1. CaSiF6 (space group Fm-3m): r²SCAN+rVV10+SOC volume 15.1 Å³/atom
2. SrO3 (space group Aea2): r2SCAN meta-GGA formation energy -1.56 eV/atom
3. L12 TiCo3 (space group Pm-3m): r²SCAN+SOC (remark: doubtful) magnetic moment 0.69 μB/atom
4. Y2C3N6 (space group C2/m), under biaxial strain of -1.2% in the (001) plane: r2SCAN meta-GGA lowest optical phonon at the zone centre (negative if imaginary) 113.6 cm⁻¹, mean electronic relative permittivity 4.264, long-wavelength refractive index (mean over directions) 2.065
5. Ru2PdSi2 (space group P4/mbm): r2SCAN meta-GGA volume 13.3 Å³/atom
6. ordered Hf0.75Zr0.25O2 (space group P-43m): HSE06+BSE refractive index at 589 nm with excitons 2.307
7. AgBC4N4 (space group P-43m), under uniaxial strain of +2.25% in the [111] direction, other dimensions fixed: r2SCAN meta-GGA calculated smallest direct gap 4.740 eV
8. CaLa2O4 (space group Fd-3m): DD-r²SCANH+SOC calculated band gap 6.51 eV
9. K2Na2ZrS3Se (space group Cm): r2SCAN meta-GGA (remark: doubtful: the cells may differ in a second way, such as a distortion that only some of them made, so their differences needn't come from the stated change) volume 35.4 Å³/atom
10. KBiSe2 (space group R3m), under an applied pressure of 3 GPa: evGW0@PBEsol calculated smallest direct gap 2.162 eV [observed: KBiSe2 (alloy, Fm-3m) at ambient pressure: band gap 0.84 eV (diffuse reflectance)]
11. LiCdInSe3 (space group Cm), under biaxial strain of +2.4% in the (001) plane: MACE-MPA-0 (machine-learned potential) volume 28.6 Å³/atom
12. LiCdSb (space group F-43m): GGA-PBEsol volume 24.2 Å³/atom